Simulation summary

1. MgZr₄N₅ [#87]: HSE06 hybrid DFT E_f -1.72 eV per atom
2. Cu3In2Sb [Amm2]: vdW-DF-C09 E_f 0.19 eV per atom
3. rock salt GaSb: RPA@r²SCAN E_f 0.04 eV per atom [observed: GaSb (F-43m): formation enthalpy -41.9 kJ/mol, or -0.217 eV per atom]
4. CdPd₅AlGa [#107]: SCAN (remark: doubtful: it includes the strain energy of another functional's geometry) E_f -0.66 eV per atom
5. Pt₇Co [#139]: r2SCAN meta-GGA (remark: not the ground state) E_f -0.07 eV per atom
6. Ti₂PdSb₃ [#115]: PET-OMat-S (machine-learned potential) E_f -0.40 eV per atom
7. ScMnF₅ [#15]: DFT (PBEsol) E_f -3.19 eV per atom
8. KReF₆ [#225]: DFT (PBEsol) E_f -2.35 eV per atom